DFT results

compound  space group  system  theory  remark  result  measured
Al1 B1 N2  R3m, rhombohedral  (0001)-plane biaxial strain: -2%  PBEsol  -  lattice parameter a 2.790 angstrom; cell parameter along the c axis 14.10 angstrom; ρ_calc 3.450 g/cc; average nearest-neighbor distance ⟨dNN⟩ 1.630 angstrom; minimum first-shell distance around B 1.519 angstrom; longest B–X distance (X = first-shell neighbor) 1.519 angstrom  -
Hf2 N2 O1  I4/mmm, tetragonal  at p = 4.5 GPa  PBEsol  -  lattice parameter a 3.933 angstrom; cell parameter along the c axis 10.78 angstrom; ρ_calc 7.988 g/cc; average nearest-neighbor distance ⟨dNN⟩ 2.000 angstrom; mean distance between the hafnium site and the 5 closest atoms 2.074 angstrom  -
Ca1 Si2 Zr1  Amm2, orthorhombic  (001)-plane biaxial strain: +2%  PBEsol  -  lattice parameter a 3.798 angstrom; lattice constant b 4.132 angstrom; cell parameter along the c axis 10.23 angstrom; ρ_calc 3.879 g/cc; average nearest-neighbor distance ⟨dNN⟩ 2.649 angstrom; minimum first-shell distance around Zr 2.858 angstrom  -
Ni2 Pd1 Pt1  I-4m2, tetragonal  -  PBEsol  -  lattice parameter a 3.675 angstrom; cell parameter along the c axis 7.542 angstrom; ρ_calc 13.66 g/cc; average nearest-neighbor distance ⟨dNN⟩ 2.599 angstrom  -
NbSi6C7  R3m  -1% biaxial strain in the (0001) plane  r2SCAN  -  lattice parameter a 3.082 angstrom; cell parameter along the c axis 54.65 angstrom; ρ_calc 3.828 g/cc; average nearest-neighbor distance ⟨dNN⟩ 1.893 angstrom; minimum first-shell distance around Si 1.877 angstrom; longest Si–X distance (X = first-shell neighbor) 1.907 angstrom  -
stannite copper cadmium tin selenide  -  (001)-plane biaxial strain: -2.4%  PBEsol  -  lattice parameter a 5.665 angstrom; cell parameter along the c axis 11.77 angstrom; ρ_calc 5.930 g/cc; average nearest-neighbor distance ⟨dNN⟩ 2.433 angstrom; minimum first-shell distance around Cu 2.377 angstrom; longest Cu–X distance (X = first-shell neighbor) 2.377 angstrom  unstrained Cu2CdSnSe4 (tetragonal, I-42m): a = 5.834 Å, density = 5.76 g/cm³ (experimental)
antimony selenide iodide  Pnma, orthorhombic  (100)-plane biaxial strain: -2.4%  PBE+D3(BJ)  -  lattice parameter a 8.773 angstrom; lattice constant b 4.009 angstrom; cell parameter along the c axis 10.15 angstrom; ρ_calc 6.095 g/cc; average nearest-neighbor distance ⟨dNN⟩ 2.814 angstrom; minimum first-shell distance around Sb 2.655 angstrom  SbSeI (Pnma): a = 8.698, b = 4.127, c = 10.412 Å (diffraction, on the paper's own axes); unstrained SbSeI (Pnma): density = 5.88 g/cm³ (298 K, X-ray)
rock salt lead monotelluride  -  -  PBE  -  lattice parameter a 6.569 angstrom; ρ_calc 7.845 g/cc; average nearest-neighbor distance ⟨dNN⟩ 3.285 angstrom; minimum first-shell distance around Te 3.285 angstrom; longest Te–X distance (X = first-shell neighbor) 3.285 angstrom  a = 6.46 Å (single crystal, 300 K), density = 8.164 g/cm³ (cubic, 298 K)
Ga4SeS3  P3m1  -2.4% biaxial strain in the (0001) plane  PBE+D3(BJ)  -  lattice parameter a 3.546 angstrom; cell parameter along the c axis 15.72 angstrom; ρ_calc 4.402 g/cc; average nearest-neighbor distance ⟨dNN⟩ 2.351 angstrom; minimum first-shell distance around Ga 2.328 angstrom; longest Ga–X distance (X = first-shell neighbor) 2.445 angstrom  -
ordered Sc0.75In0.25N  R-3m, rhombohedral  uniaxial strain ε = -3% along [0001]  PBEsol  -  lattice parameter a 3.228 angstrom; cell parameter along the c axis 30.16 angstrom; ρ_calc 5.596 g/cc; average nearest-neighbor distance ⟨dNN⟩ 2.234 angstrom; minimum first-shell distance around N 2.214 angstrom; longest N–X distance (X = first-shell neighbor) 2.290 angstrom  -
Na5PF2  P4/mmm  at 12 GPa  PBE+D3(BJ)  -  lattice parameter a 4.217 angstrom; cell parameter along the c axis 6.614 angstrom; ρ_calc 2.596 g/cc; average nearest-neighbor distance ⟨dNN⟩ 2.212 angstrom  -
Ba1 Ca2 F6  P-3m1, trigonal  (0001)-plane biaxial strain: -0.8%  PBEsol  -  lattice parameter a 4.010 angstrom; cell parameter along the c axis 19.75 angstrom; ρ_calc 4.001 g/cc; average nearest-neighbor distance ⟨dNN⟩ 2.372 angstrom; minimum first-shell distance around F 2.290 angstrom; longest F–X distance (X = first-shell neighbor) 3.191 angstrom  -
Zr2VRu3Si3  Amm2  -  PBEsol  -  lattice parameter a 3.637 angstrom; lattice constant b 11.09 angstrom; cell parameter along the c axis 6.616 angstrom; ρ_calc 7.725 g/cc; average nearest-neighbor distance ⟨dNN⟩ 2.504 angstrom; minimum first-shell distance around Zr 2.728 angstrom  -
Ca3 Ni1 O9 Ru2  Cmcm, orthorhombic  -  PBE+U  -  lattice parameter a 5.597 angstrom; lattice constant b 9.399 angstrom; cell parameter along the c axis 13.72 angstrom  -
Ag1 Co2 Cu1 Nb2  Pmma, orthorhombic  -  PBEsol  -  lattice parameter a 4.981 angstrom; lattice constant b 4.896 angstrom; cell parameter along the c axis 6.788 angstrom; ρ_calc 9.531 g/cc; average nearest-neighbor distance ⟨dNN⟩ 2.491 angstrom; minimum first-shell distance around Ag 2.491 angstrom  -
tritin tetranitride  P63/m, hexagonal  optimized at 20 GPa from an initial P63/m cell  PBEsol  -  lattice parameter a 8.374 angstrom; cell parameter along the c axis 3.339 angstrom; ρ_calc 6.751 g/cc; average nearest-neighbor distance ⟨dNN⟩ 1.957 angstrom; minimum distance from Sn to any other atom 1.952 angstrom  Sn3N4 (γ, spinel, Fd-3m) at ambient pressure: density = 7.42 g/cm³
O6 Sr1 Zr3  R32, rhombohedral  -  PBEsol  -  lattice parameter a 5.923 angstrom; cell parameter along the c axis 12.86 angstrom; ρ_calc 5.830 g/cc; average nearest-neighbor distance ⟨dNN⟩ 2.101 angstrom; minimum first-shell distance around O 2.041 angstrom; longest O–X distance (X = first-shell neighbor) 2.257 angstrom  -
Ga4Se3S  Cm  -  r²SCAN+D3(BJ)  -  lattice parameter a 16.06 angstrom; lattice constant b 3.711 angstrom; cell parameter along the c axis 6.423 angstrom; ρ_calc 4.796 g/cc; average nearest-neighbor distance ⟨dNN⟩ 2.405 angstrom; interaxial angle β in the conventional cell 97.56 deg  -
Ni1 Si4 Ti1  R-3m, rhombohedral  -  PBEsol  -  lattice parameter a 3.642 angstrom; cell parameter along the c axis 22.63 angstrom; ρ_calc 4.195 g/cc; average nearest-neighbor distance ⟨dNN⟩ 2.352 angstrom  -
Hf2 K1 La1 O6  Amm2, orthorhombic  -  PBEsol  -  lattice parameter a 8.219 angstrom; lattice constant b 5.742 angstrom; cell parameter along the c axis 5.769 angstrom; ρ_calc 7.696 g/cc; average nearest-neighbor distance ⟨dNN⟩ 2.173 angstrom  -
C1 N1 Nb1 V1  R3m, rhombohedral  (0001)-plane biaxial strain: -2.4%  r2SCAN  -  lattice parameter a 2.979 angstrom; cell parameter along the c axis 15.14 angstrom; ρ_calc 7.274 g/cc; average nearest-neighbor distance ⟨dNN⟩ 2.087 angstrom; minimum first-shell distance around V 2.002 angstrom; longest V–X distance (X = first-shell neighbor) 2.183 angstrom  -
GeSi5  Imm2  at 4 GPa  PBEsol  -  lattice parameter a 3.818 angstrom; lattice constant b 11.44 angstrom; cell parameter along the c axis 5.392 angstrom; ρ_calc 3.004 g/cc; average nearest-neighbor distance ⟨dNN⟩ 2.327 angstrom; minimum first-shell distance around Ge 2.357 angstrom  -
Cu3 Ni1 Pt2  Cm, monoclinic  (001)-plane biaxial strain: -2%  PBEsol  -  lattice parameter a 13.00 angstrom; lattice constant b 2.613 angstrom; cell parameter along the c axis 4.490 angstrom; ρ_calc 14.49 g/cc; average nearest-neighbor distance ⟨dNN⟩ 2.494 angstrom; minimum first-shell distance around Ni 2.465 angstrom  -
Co1 Cr3 Ge4 Pr2  P-4m2, tetragonal  -  PBE  -  lattice parameter a 4.094 angstrom; cell parameter along the c axis 10.90 angstrom  -
C14 SrMg2  -  -  PBEsol  doubtful: the k-mesh, or the interpolation on it, may be too coarse  lattice parameter a 6.442 angstrom; cell parameter along the c axis 10.16 angstrom  a = 6.484 Å
Ga2 N1 P1  R3m, rhombohedral  uniaxial strain ε = -0.8% along [0001]  PBEsol  -  lattice parameter a 3.517 angstrom; cell parameter along the c axis 17.34 angstrom; ρ_calc 4.948 g/cc; average nearest-neighbor distance ⟨dNN⟩ 2.060 angstrom; minimum first-shell distance around N 1.946 angstrom; longest N–X distance (X = first-shell neighbor) 2.101 angstrom  -
trizinc diarsenide  Pn-3m, cubic  -  PBEsol  -  lattice parameter a 5.839 angstrom; ρ_calc 5.771 g/cc; average nearest-neighbor distance ⟨dNN⟩ 2.528 angstrom  a = 5.81 Å (diffraction); Zn3As2 (tetragonal): density = 5.528 g/cm³
Al1 Ga3 N5 P1 Sc2  P3, trigonal  -  PBEsol  -  lattice parameter a 5.871 angstrom; cell parameter along the c axis 5.328 angstrom; ρ_calc 4.460 g/cc; average nearest-neighbor distance ⟨dNN⟩ 1.993 angstrom; minimum first-shell distance around P 2.354 angstrom; longest P–X distance (X = first-shell neighbor) 2.704 angstrom  -
ZrNb4VN6  P3m1  -  PBEsol  -  lattice parameter a 3.088 angstrom; cell parameter along the c axis 15.04 angstrom; ρ_calc 7.989 g/cc; average nearest-neighbor distance ⟨dNN⟩ 2.164 angstrom; minimum first-shell distance around Nb 2.181 angstrom; longest Nb–X distance (X = first-shell neighbor) 2.200 angstrom  -
B1 silver monochloride  -  rock-salt (B1) input geometry  PBE  -  lattice parameter a 5.606 angstrom; ρ_calc 5.404 g/cc; average nearest-neighbor distance ⟨dNN⟩ 2.803 angstrom; minimum distance from Ag to any other atom 2.803 angstrom  a = 5.556 Å (rock salt), density = 5.56 g/cm³ (single crystal, 293 K)
Ag1 In1  R-3m, rhombohedral  -  PBEsol  -  lattice parameter a 3.169 angstrom; cell parameter along the c axis 13.82 angstrom; ρ_calc 9.231 g/cc; average nearest-neighbor distance ⟨dNN⟩ 2.942 angstrom; minimum first-shell distance around In 2.942 angstrom; longest In–X distance (X = first-shell neighbor) 3.169 angstrom  -
ordered InGa0.5Al0.5O3  P-6m2, hexagonal  uniaxial strain ε = -1.5% along [11-20]  LDA  -  lattice parameter a 3.262 angstrom; cell parameter along the c axis 11.91 angstrom; ρ_calc 6.460 g/cc; average nearest-neighbor distance ⟨dNN⟩ 1.941 angstrom; minimum first-shell distance around O 1.860 angstrom; longest O–X distance (X = first-shell neighbor) 2.166 angstrom  -